We ran DFT (r2SCAN) on the (110) facet of tetragonal Zr2Zn3 (space group I4/mmm) and found that its work function is 3.8 eV.
When the (511) surface of Cu3Al2 (space group Cmcm) is calculated with DFT (r2SCAN), the work function is 4.7 eV.
We ran r2SCAN+U on tetragonal Sr2NiMoO6 (space group I4/m) and found that its energy of formation is -2.5 eV per atom. As measured, Sr2NiMoO6 (I4/m) has a formation enthalpy of -2418 kJ/mol (powder, 298.15 K, drop solution calorimetry).
We ran DFT (r2SCAN) on orthorhombic Zr6ReZn5 (space group Cmmm) and found that its shear modulus is 53 GPa and its Young's modulus is 138 GPa.